Computed values

PET-OMat-S (machine-learned potential) gives Mn2CoNiP2 (space group P21/m) a mean atomic volume of 11.3 Å³/atom. PET-OMAD-S (machine-learned potential) gives NaY2CuS4 (sodium yttrium copper sulfide) (space group Cmcm, no. 63) a mean atomic volume of 20.9 Å³/atom. GGA-PBE gives TaNb2N3 (tantalum niobium nitride) (space group R32, no. 155) a mean atomic volume of 10.9 Å³/atom. GGA-PBE gives TaCu intermetallic (space group P-6m2, no. 187) a mean atomic volume of 15.7 Å³/atom. EAM (force field) predicts that TiMo intermetallic (space group Cmmm, no. 65) (remark: doubtful: it relaxed to a cell whose proportions differ from the given one's by over 8%) has a mean atomic volume of 16.5 Å³/atom. SevenNet-0 (machine-learned potential) predicts that CoRhAl intermetallic (space group P3m1, no. 156) has a mean atomic volume of 13.5 Å³/atom. SevenNet-l3i5 (machine-learned potential) predicts that YSc3AlN5 (yttrium scandium aluminum nitride) (space group Cm, no. 8) has a mean atomic volume of 11.7 Å³/atom. MACE-MPA-0+D3(BJ) (machine-learned potential) predicts that GeO8Si3 (space group P3m1, no. 156) has a mean atomic volume of 18.1 Å³/atom. EAM (force field) gives CuAl6 intermetallic (space group C2/m, no. 12) a mean atomic volume of 14.9 Å³/atom. r²SCAN gives α-CTa2 a mean atomic volume of 13.8 Å³/atom. As measured, it has a volume of 13.77 Å³/atom (293 K, diffraction). MACE-MPA-0+D3(BJ) (machine-learned potential) predicts that GeN2OTi (space group Cc, no. 9) has a mean atomic volume of 15.1 Å³/atom. CHGNet 0.3.0 (machine-learned potential) predicts that B27 BFe has a mean atomic volume of 8.0 Å³/atom. Measurements on it find a volume of 8.23 Å³/atom (300 K, diffraction). GGA-PBE gives Ba2ZrTiO6 (barium zirconium titanium oxide) (space group P4mm, no. 99) a mean atomic volume of 14.2 Å³/atom. r²SCAN+rVV10 gives L12 PdAu3 (space group Pm-3m) a mean atomic volume of 16.6 Å³/atom. PET-OMAD-S (machine-learned potential) predicts that InGa5Al4Sb10 (space group Pm) has a mean atomic volume of 29.4 Å³/atom. GGA-PBEsol gives cubic CNb a mean atomic volume of 11.0 Å³/atom. Experimentally, it has a volume of 11.16 Å³/atom (diffraction).